When In2Co3O8 (space group C2/m) is calculated with PBEsol+DMFT at 600 K with no U on the anions, the visible light transmittance of a 10 nm metal film (DMFT) is 57 %, the DMFT optical conductivity integrated up to 0.5 eV, normalized to the band-structure value is 76 %, the α_sol (flat surface, DMFT) is 72.7 %, the α_DMFT(λ = 5000 nm) is 8.6 per μm, the DMFT reflectance at 5000 nm is 54 % and the energy gap of the paramagnetic phase in the DMFT optical-response calculation is 0.0 eV.
When Sn4Pd2Pr(100) (space group Cmcm) is calculated with r2SCAN+rVV10, the workfunction is 4.59 eV.
When FeTiO3 (space group P-1) is calculated with r2SCAN+U, the integrated molar absorption coefficient of the strongest IR line is 902 km/mol per formula unit, the volume-normalized sum of all IR mode intensities is 113.28 km/mol per Å³, the strongest IR peak intensity normalized to the sum of all IR intensities is 15 % and the maximum zone-center phonon frequency without the nonanalytic correction is 688 cm⁻¹. In experiments on FeTiO3 (ilmenite, R-3), the highest zone-centre phonon is 681.7 cm⁻¹ (300 K, Raman spectroscopy).
When Fe4NiLi3O8 (space group P-4m2) (temperature: 300) is calculated with HSE, the HSE06-BTE ratio of four-phonon to total scattering for heat-conducting modes at T = 300 K is 9.4 % and the phonon MFP at 50% of cumulative κ_L at 300 K from the HSE06 Boltzmann transport equation is 42.5 nm.
We ran r²SCAN on In3Mg2Y (space group Cmmm) and found that its r2SCAN λ⟨ω²⟩ with spin-orbit correction where applied is 76 meV² and its ω_log is 11.8 meV.
We ran r²SCAN on Sc11Se12 (space group Cmmm) and found that its bulk elastic modulus is 80 GPa.
We ran r2SCAN+U on PbCu2O2 (space group C2/c) and found that its ρ is 8.06 g/cm^3 and its decomposition energy (negative if stable) is 1 meV/atom.
We ran r²SCAN on BaTiP2O8 (space group C2/c) and found that its Debye velocity v_D is 3.66 km/s, its max. P-wave velocity V_P over all directions is 7.54 km/s, its lowest elastic wave velocity along any direction is 2.59 km/s, its longitudinal acoustic impedance of the polycrystalline aggregate is 21.6 MRayl and its minimum lattice thermal conductivity at 300 K (Cahill model) is 1.05 W/m·K.
We ran r2SCANh on zircon-type ScVO4 (space group I41/amd) and found that its electronic contribution to the dielectric constant is 4.41, its frequency of the lowest Γ-point optical mode is 108 cm⁻¹ and its max. Gamma-point phonon frequency (incl. LO/TO splitting) is 996 cm⁻¹.
When Hg2GeSe4 (space group I-4) (temperature: 300, mass of: Hg, mass: 112.4) is calculated with Boltzmann equation in r2SCAN+rVV10, with Hg's mass set to 112.4, the off-diagonal share of the phonon thermal conductivity at 300 K from r2SCAN Boltzmann transport with one atomic species assigned a different mass is 6.50 %, the r2SCAN BTE 4ph share of heat-carrying phonon scattering at T = 300 K with mass substitution on one element is 18.1 %, the phonon mean free path at 50% cumulative lattice thermal conductivity at 300 K (BTE, r2SCAN, one element's mass changed) is 46.5 nm, the κ_ph,a (300 K, r2SCAN BTE, modified mass for one atomic species) is 1.62 W/m·K, the κ_L along b at 300 K (r2SCAN, phonon BTE, modified mass for one element) is 1.62 W/m·K and the phonon thermal conductivity in the c direction at 300 K from the BTE with r2SCAN force constants and one element assigned a different mass is 1.09 W/m·K.
We ran r2SCAN+rVV10 on In7Te (space group Fm-3m) and found that its computed E_gap is 0.00 eV.
We ran a fit to the RPA's screening (on r2SCAN's bands) on HgGa4Sb4Te (space group R3m) and found that its range-separation parameter μ is 1.13 Å⁻¹.
We ran strained cells' stresses (r2SCAN) on CaSr2BN3 (space group P4/mmm) and found that its longitudinal (P-wave) modulus fed into AMSET is 112 GPa.
When ordered Hg0.25Cd0.75Te (space group I-42m) (temperature: 300, mass of: Hg, mass: 65.4) is calculated with Boltzmann equation in r2SCAN+rVV10, with Hg's mass set to 65.4, the off-diagonal share of the phonon thermal conductivity at 300 K from r2SCAN Boltzmann transport with one atomic species assigned a different mass is 6.64 %, the r2SCAN BTE 4ph share of heat-carrying phonon scattering at T = 300 K with mass substitution on one element is 40.3 %, the phonon mean free path at 50% cumulative lattice thermal conductivity at 300 K (BTE, r2SCAN, one element's mass changed) is 47.0 nm, the κ_ph,a (300 K, r2SCAN BTE, modified mass for one atomic species) is 2.20 W/m·K, the κ_L along b at 300 K (r2SCAN, phonon BTE, modified mass for one element) is 2.20 W/m·K and the phonon thermal conductivity in the c direction at 300 K from the BTE with r2SCAN force constants and one element assigned a different mass is 2.30 W/m·K.
We ran r2SCAN+U on Zr2MnO6 (space group C2/m) and found that its formation energy from the elements is -3.05 eV atom⁻¹.
We ran HSE06 with spin-orbit coupling where it matters, averaged at 300 K, over all directions on ordered ZnSiAs0.5P1.5 (space group C2) and found that its ⟨m_h*⟩ (HSE06) is 0.419 m0.
When hexagonal barium monoaluminate (space group P6_3) is calculated with r2SCANh, the formation energy from the elements is -3.35 eV atom⁻¹. Measurements on BaAl2O4 (hexagonal, P63) find a formation enthalpy of -2324.2 kJ/mol, or -3.4412 eV/atom (298 K).
We ran r2SCAN+rVV10 on Zn2Ca3Li2P4 (space group P-3m1) and found that its formation energy from the elements is -1.01 eV atom⁻¹.
We ran r²SCAN on lithium diselenide (Li2Se2) (space group P-1) and found that its atomic volume is 21.1 Å³/atom.
When Er2GaS (space group Cmcm) is calculated with r2SCAN+rVV10, the G is 59 GPa and the E is 146 GPa.
When Hg3ZnSe4 (space group P-43m) is calculated with HSEsol, the formation energy from the elements is -0.45 eV atom⁻¹.
When the (211) surface of Fe2Pd (space group Fd-3m) is calculated with r²SCAN, the workfunction is 4.27 eV.
We ran r²SCAN on a (111)-oriented surface of potassium tetrathiophosphate (K3PS4) (space group Pnma) and found that its surface energy is 0.26 J m-2.
We ran r²SCAN on SnN2 (space group Pa-3) and found that its atomic volume is 11.0 Å³/atom.